First-principles data

With HSE06, we obtain for Nb8AsP7 (space group #35) (+1.6% biaxial strain in the (010) plane, other dimensions held) a calculated band gap of 0.0 eV.

With HSE06, we obtain for ZrVIr (space group Imma) a calculated band gap of 0.0 eV.

Calculations on CaCdH2O2F2 (space group #6) with r2SCAN yield an ω_max(Γ) of the simulation cell of 3606 cm⁻¹ and a ΔH_mix relative to CaHOF (Pmn21) and CdHOF (Pmn21) of -0.166 meV per atom.

Calculations on MgRuGa (space group #47) (+1.6% biaxial strain in the (100) plane) with PBEsol yield a lowest zone-centre optic mode frequency (negative when imaginary) of 139.1 cm⁻¹.

Calculations on Ag2Al2SSe3 (space group #5) with MACE-MPA-0 (machine-learned potential) (remark: without LO-TO splitting) yield a highest Γ-point phonon frequency of 386 cm⁻¹.

With r2SCAN+SOC, we obtain for BaTiN2 (space group #122) (at 20 GPa) a cell volume per atom of 15 Å^3/atom.

With PET-MAD-S 1.6 (machine-learned potential), we obtain for Ti2ZnN MAX phase (+2% biaxial strain in the (0001) plane) an energy relative to the unstrained structure of 8.929 meV per atom and a ⟨σ∥⟩ (tension positive) of 5.440 GPa.

With HSE06, we obtain for BaHfBi2 (space group #166) (+2% biaxial strain in the (0001) plane) a lowest zone-centre optic mode frequency (negative when imaginary) of 68.83 cm⁻¹.

Calculations on Ca2Zn2SiGe (space group #187) with PET-OMAD-S (machine-learned potential) yield a C44 of 38.83 GPa, a Hill-averaged Poisson ratio of 0.187, a longitudinal sound velocity vl (polycrystalline) of 5.161 km s⁻¹, a transverse sound velocity vt of the polycrystalline aggregate of 3.203 km s⁻¹ and an elastic Debye temperature θD of 383.2 K.

Calculations on defect stannite ZnIn2Se4 (space group I-42m) with PET-MAD-S 1.6 (machine-learned potential) yield a cell volume per atom of 28 Å^3/atom. Experiment gives ZnIn2Se4 (I-4) a volume of 26.60 Å³/atom (diffraction).

With GW (G0W0@r2SCAN), we obtain for In2GaF5 (space group #107) (+2% uniaxial strain along [110], other dimensions held) a calculated Eg^dir of 5.038 eV.

With r2SCAN+SOC, we obtain for Mg3Ir2PdIn3 (space group #189) a cell volume per atom of 18 Å^3/atom.